DFT results

When Al4Se3S (#6) is calculated with PBE+D3(BJ), the ΔE_f is -0.72 eV/atom.
We ran PBEsol on buetschliite (K2CaC2O6) ((10-10) in-plane biaxial strain of -3%) and found that its unit-cell edge length a is 5.415 Å, its unit-cell edge length c is 17.46 Å, its density is 2.748 g/cm³, its average nearest-neighbor distance is 1.645 Å, its shortest K nearest-neighbour distance is 2.739 Å and its longest K bond length in the first coordination shell is 3.006 Å. In the lab, unstrained K2CaC2O6 (bütschliite, R-3m) shows a density of 2.61 g/cm³ (X-ray density). In the lab, unstrained K2CaC2O6 (R-3m) shows a = 5.387, c = 18.16 Å (diffraction).
We ran PBEsol on the barium lead titanium oxide BaPbTi2O6 (#38) (at the lattice parameters of BaPbZr2O6) and found that its directional harmonic mean hole mass ⟨1/m_h*⟩⁻¹ is 1.604 m_0.
We ran PBE on HgZnSeTe (R3m) and found that its atomic volume is 30.0 Å3/atom.